Calculated properties

Crystal & Symmetry & Method & Remark & Result & measured \\
\hline
BaRh$_3$Pb$_2$ & P6/mmm & r2SCAN & - & density ρ 10.70 g/cm3; mean nearest-neighbour distance 2.848 angstrom; unit-cell edge length a 6.131 angstrom; c lattice constant 4.105 angstrom; avg. NN distance at the Pb site (6 neighbors) 2.710 angstrom & - \\
LiNbRuPb & F$\bar{4}$3m & PBEsol & - & density ρ 10.59 g/cm3; mean nearest-neighbour distance 2.750 angstrom; unit-cell edge length a 6.350 angstrom; avg. NN distance at the Pb site (8 neighbors) 2.750 angstrom & - \\
Ag5Zn3 & P4/mmm & r2SCAN & - & density ρ 9.479 g/cm3; mean nearest-neighbour distance 2.769 angstrom; unit-cell edge length a 2.860 angstrom; c lattice constant 15.75 angstrom; d$_{avg}$ (Zn site to first-shell neighbours) 2.792 angstrom & - \\
Ir$_8$Ge & I4/mmm & r2SCAN & - & density ρ 20.67 g/cm3; mean nearest-neighbour distance 2.684 angstrom; unit-cell edge length a 8.156 angstrom; c lattice constant 3.889 angstrom; avg. NN distance at the Ir site (12 neighbors) 2.728 angstrom & - \\
TiNi2Si3 & I4/mmm & r2SCAN & - & density ρ 5.195 g/cm3; mean nearest-neighbour distance 2.299 angstrom; unit-cell edge length a 3.712 angstrom; c lattice constant 23.15 angstrom; avg. NN distance at the Ti site (16 neighbors) 2.900 angstrom & - \\
LiBeP & P6$_3$/mmc & r2SCAN & - & density ρ 1.850 g/cm3; mean nearest-neighbour distance 2.325 angstrom; unit-cell edge length a 3.619 angstrom; avg. NN distance at the Li site (12 neighbors) 2.795 angstrom & LiBeP (anti-PbFCl type, P4/nmm): density = 1.98 g/cm³ \\
2H-InAgO$_2$ & - & HSE06 & - & density ρ 7.124 g/cm3; mean nearest-neighbour distance 2.108 angstrom; unit-cell edge length a 3.299 angstrom; c lattice constant 12.60 angstrom; avg. NN distance at the In site (6 neighbors) 2.183 angstrom & - \\
Pd$_6$AlSn & Amm2 & r2SCAN & - & density ρ 10.65 g/cm3; mean nearest-neighbour distance 2.734 angstrom; unit-cell edge length a 7.866 angstrom; unit-cell parameter b 5.575 angstrom; c lattice constant 16.73 angstrom; avg. NN distance at the Sn site (12 neighbors) 2.811 angstrom & - \\
BaSrIn4O8 & P-31m & HSE06 & - & density ρ 5.453 g/cm3; mean nearest-neighbour distance 2.144 angstrom; unit-cell edge length a 5.843 angstrom; c lattice constant 8.367 angstrom; avg. NN distance at the In site (4 neighbors) 2.042 angstrom & - \\
TaFe$_2$Al & P4/mmm & r2SCAN & - & density ρ 10.37 g/cm3; mean nearest-neighbour distance 2.551 angstrom; unit-cell edge length a 2.974 angstrom; c lattice constant 5.785 angstrom; avg. NN distance at the Ta site (8 neighbors) 2.556 angstrom & - \\
CoPt$_2$Zn & P4mm & PBEsol & - & density ρ 15.90 g/cm3; mean nearest-neighbour distance 2.575 angstrom; unit-cell edge length a 2.725 angstrom; c lattice constant 7.237 angstrom; avg. NN distance at the Pt site (12 neighbors) 2.719 angstrom & - \\
PdAu5 & C2/m & r2SCAN & - & density ρ 17.65 g/cm3; mean nearest-neighbour distance 2.854 angstrom; unit-cell edge length a 9.525 angstrom; unit-cell parameter b 2.972 angstrom; c lattice constant 7.990 angstrom; lattice parameter β (conventional cell) 114.8 ° & - \\
Ta$_5$VIrSb & Pmm2 & r2SCAN & - & density ρ 15.34 g/cm3; mean nearest-neighbour distance 2.610 angstrom; unit-cell edge length a 5.166 angstrom; unit-cell parameter b 5.194 angstrom; c lattice constant 5.122 angstrom; avg. NN distance at the Ir site (12 neighbors) 2.875 angstrom & - \\
MgSiB$_4$ & Immm & r2SCAN & - & density ρ 2.945 g/cm3; mean nearest-neighbour distance 1.966 angstrom & - \\
AuScTe2 & I-42d & HSE06 & - & density ρ 6.223 g/cm3; mean nearest-neighbour distance 2.774 angstrom; unit-cell edge length a 6.357 angstrom; c lattice constant 13.13 angstrom; avg. NN distance at the Au site (4 neighbors) 2.765 angstrom & - \\
RuCrAs$_2$ & Pmc2$_1$ & PBEsol & - & density ρ 8.495 g/cm3; mean nearest-neighbour distance 2.430 angstrom; unit-cell edge length a 3.444 angstrom; unit-cell parameter b 6.145 angstrom; c lattice constant 5.595 angstrom; avg. NN distance at the As site (8 neighbors) 2.607 angstrom & - \\
W$_3$TaS$_2$Se$_4$Te$_2$ & P3m1 & r2SCAN+D3(BJ) & - & density ρ 8.873 g/cm3; mean nearest-neighbour distance 2.565 angstrom; unit-cell edge length a 3.353 angstrom; c lattice constant 26.29 angstrom; avg. NN distance at the Ta site (6 neighbors) 2.571 angstrom & - \\
In$_8$As$_3$Sb$_5$ & C222 & r2SCAN & - & density ρ 7.045 g/cm3; mean nearest-neighbour distance 2.922 angstrom; unit-cell edge length a 3.216 angstrom; unit-cell parameter b 8.001 angstrom; c lattice constant 32.11 angstrom; avg. NN distance at the As site (4 neighbors) 2.841 angstrom & - \\
Sn3Pb4Si3 & Imm2 & r2SCAN & - & density ρ 6.468 g/cm3; mean nearest-neighbour distance 2.717 angstrom; unit-cell edge length a 4.446 angstrom; unit-cell parameter b 4.476 angstrom; c lattice constant 32.75 angstrom; avg. NN distance at the Pb site (4 neighbors) 2.875 angstrom & - \\
CaIn$_2$I$_4$ & C2/m & PBEsol & - & density ρ 4.771 g/cm3; mean nearest-neighbour distance 3.135 angstrom; unit-cell edge length a 14.87 angstrom; unit-cell parameter b 4.549 angstrom; c lattice constant 9.852 angstrom; lattice parameter β (conventional cell) 125.7 ° & - \\
Sr$_2$OSe & P4/nmm & HSE06 & - & density ρ 4.505 g/cm3; mean nearest-neighbour distance 2.586 angstrom; unit-cell edge length a 4.648 angstrom; c lattice constant 9.222 angstrom; d$_{avg}$ (Sr site to first-shell neighbours) 2.438 angstrom & - \\
CH$_2$P$_4$ & P1 & rev-vdW-DF2 & - & density ρ 1.783 g/cm3; mean nearest-neighbour distance 1.566 angstrom; unit-cell edge length a 3.998 angstrom; unit-cell parameter b 6.108 angstrom; c lattice constant 6.141 angstrom; d$_{avg}$ (P site to first-shell neighbours) 1.967 angstrom & - \\
CdTiO$_3$ & I4/mcm & HSE06 & - & density ρ 6.269 g/cm3; mean nearest-neighbour distance 2.023 angstrom; unit-cell edge length a 5.374 angstrom; c lattice constant 7.641 angstrom; avg. NN distance at the Cd site (8 neighbors) 2.524 angstrom & CdTiO3 (orthorhombic, Pnma): density = 6.5 g/cm³ (298 K) \\
Tl$_3$Na$_6$SbAs$_2$O$_{12}$ & I222 & HSE06 & - & density ρ 5.132 g/cm3; mean nearest-neighbour distance 2.030 angstrom; unit-cell edge length a 5.782 angstrom; unit-cell parameter b 7.836 angstrom; c lattice constant 17.35 angstrom; d$_{avg}$ (Tl site to first-shell neighbours) 2.928 angstrom & - \\
GeO$_2$ & I4$_1$/amd & HSE06 & - & density ρ 5.618 g/cm3; mean nearest-neighbour distance 1.867 angstrom; unit-cell edge length a 3.698 angstrom; c lattice constant 9.044 angstrom; minimum distance from Ge to any other atom 1.867 angstrom & GeO2 (amorphous): density = 3.647 g/cm³ \\
VCuSn$_2$ & P4/mmm & PBEsol & not the ground state; doubtful & density ρ 8.452 g/cm3; mean nearest-neighbour distance 2.829 angstrom; unit-cell edge length a 4.783 angstrom; c lattice constant 3.022 angstrom; avg. NN distance at the Sn site (12 neighbors) 2.953 angstrom & - \\
Hf2SnC MAX phase & P63/mmc & r2SCAN & - & density ρ 11.73 g/cm3; mean nearest-neighbour distance 2.471 angstrom; unit-cell edge length a 3.331 angstrom; c lattice constant 14.37 angstrom; avg. NN distance at the Sn site (12 neighbors) 3.193 angstrom & density = 11.8 g/cm³ (theoretical density from lattice parameters), a = 3.32, c = 14.388 Å \\
C6H6INO & P21 & rVV10 & - & density ρ 2.298 g/cm3; mean nearest-neighbour distance 1.204 angstrom; unit-cell parameter b 9.007 angstrom; c lattice constant 9.221 angstrom; lattice parameter β (conventional cell) 90.00 °; d$_{avg}$ (I site to first-shell neighbours) 2.124 angstrom & - \\
In$_2$ZnSnSe$_4$ & I$\bar{4}$2m & PBEsol & - & density ρ 5.991 g/cm3; mean nearest-neighbour distance 2.687 angstrom; unit-cell edge length a 7.914 angstrom; c lattice constant 6.458 angstrom; avg. NN distance at the In site (10 neighbors) 3.318 angstrom & - \\
Pd$_3$Au$_2$AgPb$_2$ & Amm2 & r2SCAN & - & density ρ 13.81 g/cm3; mean nearest-neighbour distance 2.881 angstrom; unit-cell edge length a 4.684 angstrom; unit-cell parameter b 6.145 angstrom; c lattice constant 10.32 angstrom; d$_{avg}$ (Pd site to first-shell neighbours) 2.928 angstrom & - \\
TaNi$_2$Al$_3$ & P4/mmm & r2SCAN & - & density ρ 7.909 g/cm3; mean nearest-neighbour distance 2.532 angstrom; unit-cell edge length a 2.850 angstrom; c lattice constant 9.803 angstrom; avg. NN distance at the Ni site (8 neighbors) 2.474 angstrom & - \\
Pr2SeH4 & R-3m & PBEsol & - & density ρ 6.507 g/cm3; mean nearest-neighbour distance 2.362 angstrom; unit-cell edge length a 3.862 angstrom; c lattice constant 21.63 angstrom; avg. NN distance at the Pr site (7 neighbors) 2.332 angstrom & - \\